DFT results

β-SnS (Cmcm), +1.6% uniaxial strain along [010], other dimensions held by vdW-DF-cx -> calculated bandgap energy 0.16 eV; vs lab value: unstrained SnS (orthorhombic, Pnma): band gap 1.08 eV
SrNbNO2 (P4/mmm) by DFT-HSE06 -> calculated bandgap energy 1.11 eV; vs lab value: SrNbNO2 (alloy, I4/mcm): band gap 1.9 eV (optical absorption edge)
As₃N₅ (No. 15), under 15 GPa by HSE12 -> calculated bandgap energy 3.26 eV
LiHfRhGe (No. 216) by TASK -> calculated bandgap energy 1.97 eV
Pt₂Ge₂TeSe (No. 4), -1% strain applied along the [010] axis by DFT (LDA) (remark: doubtful: the gap is so narrow that the bands may be crossed or inverted) -> calculated bandgap energy 0.14 eV
Pb2AlNbO6 (Fm-3m) by r2SCANh -> calculated bandgap energy 3.80 eV
MgHg₃SeSTe₂ (No. 8) by DFT-HSE06 -> calculated bandgap energy 0.55 eV
LaAg₂Pb₂ (No. 139) by DFT (LDA) -> calculated bandgap energy 0.00 eV
RuCoAl2 (P4/mmm), on the lattice of FeCoAl2 by HLE17 -> calculated bandgap energy 0.00 eV
Nb₂AsP (No. 8), +3% strain applied along the [001] axis by DFT-r2SCAN -> calculated bandgap energy 0.00 eV
Ge4SSeTe2 (P-4m2) by DFT-HSE06 -> calculated bandgap energy 0.00 eV
W₆NiGa (No. 200), (110) plane strained biaxially by +2.4% by DFT-HSE06 -> calculated bandgap energy 0.00 eV